Computed values

According to rSCAN, a 2D form of gallium(II) telluride (+1.5% uniaxial strain along a shortest lattice vector, other dimensions held) has an electron affinity χ of 3.86 eV. According to PBEsol, SnSi5 in I-4m2 (-3.6% uniaxial strain along [100]) has a unit-cell parameter c of 17.10 Å, a density of 3.305 g/cm³, a mean NN distance of 2.382 Å, a smallest first-neighbour distance of tin of 2.530 Å, a longest center-to-vertex distance in the Sn coordination polyhedron of 2.540 Å and an average transverse strain of 0.825 %. According to PET-OMat-S (machine-learned potential), ordered FeSe0.5S0.5 in P-6m2 (on the lattice of Ti2SeS) (remark: without LO-TO splitting) has a top zone-centre optical mode of 231 cm-1. According to PBE, TiPdSi2 in P21/m (at 3 GPa) has an average DOS within approximately ±0.2 eV of the Fermi level of 0.324 states/eV per atom. At the SevenNet-0 (machine-learned potential) level, BaPbSn2O6 in P4/mmm shows a Voigt–Reuss–Hill shear modulus of 78.02 GPa, a polycrystalline Young's modulus (Hill) of 198.1 GPa, an elastic constant C11 of 257.1 GPa, an elastic constant C12 of 88.59 GPa, an elastic constant C13 of 84.27 GPa and an elastic constant C33 of 259.1 GPa. According to LDA, KAu2Br3 in Cmcm has a calculated min. direct gap of 2.347 eV. At the PBE level, GePb7 in P-43m shows a volume of 41.2 A^3/atom. According to optB88-vdW, gallium trifluoride in R-3c has an electron effective mass of 0.57 m₀. According to bond-order (force field), Cd3Se2Te in Cmc21 (-2.4% uniaxial strain along [100]) has a volume of 29.3 A^3/atom. Experiment gives LiBr (Fm-3m) a volume of 20.81 Å³/atom (diffraction). At the RPBE level, lithium bromide in F-43m shows a volume of 27.4 A^3/atom. According to r2SCAN, NiAs-type nickel(II) telluride has an average DOS within approximately ±0.2 eV of the Fermi level of 0.602 states/eV per atom and an average vF of 4.868 10⁵ m/s. At the rev-vdW-DF2 level, GeBi2Sb2Se7 in P3m1 shows a density of 6.586 g/cm³, a mean NN distance of 2.859 Å, an a-axis lattice constant of 4.094 Å, a unit-cell parameter c of 22.35 Å and an avg. 1NN shell distance (Se site) of 2.927 Å. When Se (P3121) is measured, a = 4.364 Å (300 K) and the density is 4.82 g/cm³ (298 K). According to PBE+D3(BJ), selenium in P3121 has an a-axis lattice constant of 4.052 Å, a unit-cell parameter c of 5.133 Å, a density of 5.390 g/cm³, a mean NN distance of 2.445 Å, a smallest first-neighbour distance of selenium of 2.445 Å and a longest center-to-vertex distance in the Se coordination polyhedron of 2.445 Å. According to PET-MAD-S 1.6 (machine-learned potential), W6GaAl in Pm-3 (-1.2% uniaxial strain along [110]) has a volume of 15.3 A^3/atom. According to PBE, Ni3Ag in Fm-3m has a density of 9.321 g/cm³, a mean NN distance of 2.542 Å, an a-axis lattice constant of 5.871 Å and an average Ag-site bond length (8 nearest neighbors) of 2.542 Å. According to PET-OMat-S (machine-learned potential), TiVO4 in I-4m2 has a wavenumber of the lowest-lying optical phonon at the Brillouin zone centre (negative if imaginary) of 90.00 cm-1. At the PBE level, a 2D form of titanium tribromide shows an average DOS within approximately ±0.2 eV of the Fermi level of 0.463 states/eV per atom, a spin polarization near the Fermi level of 99.94 % and a maximum atom-resolved spin moment of 0.741 Bohr magnetons. At the PET-OMat-S (machine-learned potential) level, Zn3InAlO6 in R3m (-1% biaxial strain in the (0001) plane) shows a volume of 11.8 A^3/atom. According to PET-OMat-S (machine-learned potential), ordered Ba0.5Sr0.5MoO3 in P4/mmm has a Voigt–Reuss–Hill shear modulus of 51.60 GPa, a polycrystalline Young's modulus (Hill) of 138.9 GPa, an elastic constant C11 of 202.5 GPa, an elastic constant C12 of 128.6 GPa, an elastic constant C13 of 122.6 GPa and an elastic constant C33 of 204.5 GPa. At the r2SCAN level, Cu2InScO4 in P-3m1 (remark: doubtful) shows a hole conductivity effective mass (directional harmonic mean) of 3.210 m₀. At the r²SCAN+D3(BJ)-ATM level, WSSe in Pm shows a volume of 19.5 A^3/atom. According to PBEsol, MnFe2Pd3Ni6 in Pm (-1.5% uniaxial strain along [001]) has a volume of 11.8 A^3/atom. According to r2SCAN, SnSi3O8 in P-4m2 has a density of 2.369 g/cm³, a mean NN distance of 1.629 Å, an a-axis lattice constant of 5.410 Å, a unit-cell parameter c of 7.925 Å and an average Sn-site bond length (4 nearest neighbors) of 1.890 Å. At the PBE level, a 2D form of ordered W0.5Mo0.5Se2 shows an a-axis lattice constant of 3.322 Å, a lattice parameter b of 5.755 Å, a mean NN distance of 2.545 Å and an out-of-plane distance between the outermost atoms of 3.351 Å.